Simulation summary

When LaCaNi$_4$In$_2$ (P$\bar{6}$m2) is calculated with GAM (remark: doubtful: it relaxed to a cell whose proportions differ from the given one's by over 8%), the enthalpy of formation is -0.12 eV per atom. We ran r2SCAN on AgPb$_2$Br$_5$ (C2/c) (at 1.5 GPa) and found that its cell volume per atom is 28.5 Å³/atom. In the lab, AgPb2Br5 (C2/c) at ambient pressure shows a volume of 29.22 Å³/atom (diffraction). When Li$_2$SnN$_2$ (P$\bar{3}$m1) is calculated with r2SCAN, the average high-frequency dielectric constant is 5.720, the directionally averaged long-wavelength refractive index is 2.392 and the refractive index difference n$_e$ − n$_o$ is -0.301. When AlInGaBSbAs$_3$ (Pm) is calculated with HSE06, the electron effective mass m* is 0.17 m0.